hafnium pentatelluride (HfTe5) (Cmcm, no. 63), substitutional W impurity at the Hf site (W_{Hf}), 1 in 6 by DFT-r2SCAN (remark: doubtful: it includes the strain energy of another functional's geometry) → ΔE_sub 3.83 eV
MnCa3N3 (Cmcm, no. 63), neutral vacant Mn site (Va_{Mn}), 56-atom cell by DFT-r2SCAN → mean radial shift ⟨Δr⟩ of the defect's first neighbours (negative if inward) 0.385 Å, maximum atomic displacement in the host lattice 0.440 Å
scheelite-type yttrium orthovanadate by HISS → computed widest band gap in the vicinity of the Fermi level 5.274 eV, computed energy of the lowest unoccupied state relative to the highest occupied state 5.274 eV; vs experimental value: YVO4 (I41/amd): band gap = 3.78 eV (optical absorption)
SnGa3Au4Ba2 (P-4m2, no. 115) by DFT-r2SCAN → density of electronic states g(E) within roughly 0.4 eV on either side of the Fermi level 0.452 states/eV per atom
trigonal barium disilicide, neutral Au in an interstitial position (Au_{i}), 27-atom cell by OFR2 → density of electronic states g(E) within roughly 0.4 eV on either side of the Fermi level 0.292 states/eV per atom
Al5Fe6Mn, (010)-oriented film, about 12 Å thick ({110} on the underlying cubic axes), with Sn for the outermost Al by DFT (LDA) → magnetic moment 0.53 Bohr magnetons per atom
HfNbTi3C5 (I4mm) by SevenNet-0 (machine-learned potential) (remark: without LO-TO splitting) → highest optical phonon frequency at Γ 659 cm^-1
CuBaBSe3 (C2/m, no. 12), (0 0 1) surface, 7.1 Å film by DFT-HSE06 → electron affinity (EA) 2.82 eV